First-principles data

According to GGA-PBEsol, a neutral Nb-on-Co antisite in TiNbMoCo in F-43m (32-atom cell, from the pure elements) has an E_form of 0.99 eV.
At the optB88-vdW level, a Zn dopant on an Ag site in Ag2CaS2 in P-3m1 (1-in-18 replacement) (remark: doubtful: it includes the strain energy of another functional's geometry) shows an energy of substitution of 0.20 eV.
At the r2SCAN+D3(BJ) level, a Sb dopant on a S site (site 4 of 6) in SnHfS3Se in P3m1 (1-in-18 replacement) (remark: doubtful: the moment doesn't fit the electron count, so bands are partly filled on this k-mesh) shows a calculated largest spacing between adjacent energy levels near the Fermi level of 0.421 eV and a calculated HOMO-LUMO gap of 0.000 eV.
According to r²SCAN, a La dopant on an Y site (site 1 of 2) in PtYAs in P6_3/mmc (1-in-12 replacement) has an energy of substitution of -0.23 eV.
According to r2SCAN+rVV10, the (0 0 1) surface of Ti3CN2 in Cmcm (thickness t = 8.5 Å) has a work function of 3.17 eV.
According to HSE, Fe substituting for Cr (site 2 of 2) in MnCr2SnO6 in R3 (1 in 8) (remark: doubtful) has a calculated largest spacing between adjacent energy levels near the Fermi level of 2.260 eV.
According to GGA-PBEsol, a (0001) film of Au2In3 (about 13 Å thick, with Pd for the outermost In) has a density of states N(E) averaged over approximately EF ± 0.2 eV of 0.355 states/eV per atom.
According to MACE-MPA-0 (machine-learned potential), the (100) surface of ScZr2Au6 in C2/m (6.5 Å film) has an E_surf of 1.58 J/m^2.
At the r²SCAN level, the (0 0 1) surface of Sc2SiSe in Cmcm (thickness t = 5.6 Å) shows a work function of 3.42 eV.
According to AM05, the (1 0 0) surface of Zn2CdMg2Te5 in I-4m2 (thickness t = 6.7 Å) has an ionization potential of 5.20 eV.
Experiment gives MgO (rock salt, Fm-3m) a band gap of 7.83 eV. At the SCAN level, MgO in P6_3mc shows a calculated smallest direct gap of 4.223 eV.
At the rev-vdW-DF2 level, MoOCl4 in I4 shows a V/N of 22.9 Å^3/atom.
At the HSE03 level, Nb2TiSi3Ge3 in C2 shows a density of states N(E) averaged over approximately EF ± 0.4 eV of 0.249 states/eV per atom and a ΔE_mix vs. C222 TiNb2Ge6 and C222 TiNb2Si6 of 21.30 meV/atom.
At the HSE level, a two-dimensional structure of TlCaBr3 shows an ionization potential of 7.10 eV.
According to PET-OMAD-S (machine-learned potential), a neutral Y vacancy defect in AgAuPdY in I-4m2 (32-atom supercell, elemental reference states) has an E_form of 3.19 eV.
According to GGA-PBEsol, Ru2Pt3 in R-3m has a V/N of 14.4 Å^3/atom.
At the GGA-PBEsol level, Bi2In6SbSe3 in C2/m shows a density of 7.575 g/cm^3, an average nearest-neighbour interatomic distance of 2.955 Å, a lattice parameter a of 13.28 Å, a unit-cell parameter b of 6.014 Å, a c-axis lattice parameter of 8.453 Å and a conventional unit-cell parameter β of 107.9 °.
According to GGA-PBEsol, the (100) surface of CaMgZn2Al in I-4m2 (8.4 Å film) has an E_surf of 0.99 J/m^2.
According to r2SCAN+SOC, a S dopant on a P site in WPdP2 in P6_3/mmc (1-in-16 replacement) has an energy of substitution of -0.01 eV.
According to GGA-PBEsol, a Ta dopant on a Ga site in zinc-blende GaP in F-43m (1-in-16 replacement) has a total spin moment per cell of 2 μB and a maximum local spin moment of 0.805 μB.
At the r²SCAN level, Sb substituting for Ge in Hf3GeN2 in P63/mmc (25% Sb) shows a lattice parameter a of 3.198 Å, a c-axis lattice parameter of 19.17 Å, an average of the 12 shortest interatomic distances from the doping site of 3.089 Å and a relative change in volume per atom of 1.739 %.
At the r2SCAN+D3(BJ)-ATM level, CsOsNO3 in Pnma shows a calculated smallest direct gap of 3.382 eV.
According to DFT-LDA, a Si dopant on an Al site (next to 6 Al, 6 Cu and 2 Ni) in Al5Cu2NiIr2 in Amm2 (1-in-20 replacement) (remark: doubtful: it includes the strain energy of another functional's geometry) has an energy of substitution of 0.88 eV.
At the DFT-LDA level, a Cd dopant on an Au site in InAuPd2 in P4/mmm (1-in-8 replacement) (remark: doubtful: it includes the strain energy of another functional's geometry) shows an energy of substitution of -0.12 eV.